Simulation summary

With SCAN, we obtain for IrGa [Pnma] (remark: doubtful: it includes the strain energy of another functional's geometry) an enthalpy of formation of -0.30 eV per atom. Experiment gives IrGa (Pm-3m) a formation enthalpy of -86.6 kJ/mol, or -0.4488 eV/atom (298 K, direct synthesis calorimetry).
Calculations on AgFeCaSi2 [I-4m2] with OFR2 (remark: not the ground state; doubtful: it includes the strain energy of another functional's geometry) yield an enthalpy of formation of -0.26 eV per atom.
With r²SCAN, we obtain for BiInZr6 [Pm-3] an enthalpy of formation of -0.28 eV per atom.
Calculations on Pb2Ru [P4/mmm] with r²SCAN yield an enthalpy of formation of 0.26 eV per atom.
With LDA, we obtain for B2AsBi [R3m] (remark: doubtful: it includes the strain energy of another functional's geometry) an enthalpy of formation of 0.52 eV per atom.
With r²SCAN, we obtain for HfZrNbN3 [P3m1] an enthalpy of formation of -1.66 eV per atom.
With r²SCAN-L, we obtain for Pt2Zr2TiHfSi6 [Cm] (remark: doubtful: it includes the strain energy of another functional's geometry) an enthalpy of formation of -0.53 eV per atom.
Calculations on BiCuAg [I4/mmm] with PBEsol+D3(BJ) yield an enthalpy of formation of 0.09 eV per atom.
With PBEsol, we obtain for AgErSi [P-62m] an enthalpy of formation of -0.60 eV per atom.
Calculations on Sn2Ni2VY [R3m] with MACE-MPA-0 (machine-learned potential) yield an enthalpy of formation of -0.33 eV per atom.
With MS2, we obtain for CdGeGa2O5 [P3m1] (remark: doubtful: it includes the strain energy of another functional's geometry) an enthalpy of formation of -1.26 eV per atom.
With PET-MAD-S 1.6+D3(BJ) (machine-learned potential), we obtain for chalcopyrite AgInSe2 [I-42d] an enthalpy of formation of -0.50 eV per atom. As measured, it has a formation enthalpy of -241.8 kJ/mol.
With r²SCAN, we obtain for Al2CoFe [P4/mmm] (remark: doubtful) an enthalpy of formation of -0.36 eV per atom.
With optB88-vdW, we obtain for MoTiCN [P4/mmm] an enthalpy of formation of -0.91 eV per atom.
With vdW-DF-cx, we obtain for Ni2CoW2Si4 [P3m1] an enthalpy of formation of -0.05 eV per atom.
Calculations on AlLaSrO4 [I4mm] with HSE06 (remark: doubtful: it includes the strain energy of another functional's geometry) yield an enthalpy of formation of -3.31 eV per atom.